First-principles data

hybrid DFT (HSE06) gives NiAs-type CuSn (+2.4% (10-10) biaxial strain) a volume per atom of 19.4 Å³ per atom. When unstrained CuSn (P63/mmc) is measured, the volume is 19.33 Å³/atom (diffraction). rSCAN predicts that Al$_2$AgB$_6$ [P6/mmm, No. 191] has a volume per atom of 9.1 Å³ per atom.